Formula & Symmetry & Method & Result & lab value \\
\hline
AuPS4 & Ibam & r²SCAN & volume 28.5 Å^3/atom & AuPS4 (P-1): volume = 26.50 Å³/atom (diffraction) \\
Ti2O3Cl2 & I213 & r²SCAN & ρ_calc 1.67 g/cm3; formation energy with respect to competing phases 77 meV/atom; E_coh 5.64 eV/atom & - \\
K2W4O13 & P-1 & r2SCAN+rVV10 & net magnetic moment μ 0.00 μB per atom & - \\
Li2TcCl6 & C2 & r²SCAN & volume 22.5 Å^3/atom & - \\
CuMnO2 & P42/mmc & r2SCAN+U & computed smallest direct band-gap energy Eg,dir 0.44 eV & - \\
NaY2TeBr5 & Pm & HSE & computed band gap Eg 2.40 eV & - \\
CuCd2ScTe4 & R-3m & r²SCAN & ρ_calc 5.15 g/cm3; formation energy with respect to competing phases 107 meV/atom; E_coh 3.03 eV/atom & - \\
CrV3O8 & Cm & r2SCAN+U & volume 9.9 Å^3/atom & - \\